compound, symmetry, theory, theoretical band gap [eV], measured
Sr2InTaO6, P4/mmm, HSE06@PBE, 2.55, "Sr2InTaO6 (P21/c): band gap 3.84 eV (powder, diffuse reflectance)"